Simulation summary

| crystal | symmetry | case | expt. | theory | volume [Å3/atom] |
|---|---|---|---|---|---|
| KCaF3 | Pm-3m | - | - | RPBE | 19 |
| antifluorite K2Se | - | at 1 gigapascals | K2Se (Fm-3m) at ambient pressure: volume 37.69 Å³/atom (diffraction) | DFT-PBE | 37 |
| D022 NbAl3 | - | - | - | DFT-PBEsol | 16 |
| VAs | P63/mmc | - | - | DFT-PBE | 15 |
| tin silicide SnSi3 | P3m1, #156 | - | - | PET-OMAD-S (machine-learned potential) | 23 |
| AlB2-type VB2 | P6/mmm, #191 | - | volume 7.82 Å³/atom (diffraction) | PET-MAD-S 1.6 (machine-learned potential) | 8 |
| face-centered tetragonal In | - | - | volume 25.49 Å³/atom (diffraction) | PET-MAD-S 1.6 (machine-learned potential) | 26 |
| zinc-blende ZnSe | F-43m, #216 | (110) in-plane biaxial strain of +2% | unstrained ZnSe (F-43m): volume 22.76 Å³/atom (diffraction) | WC | 23 |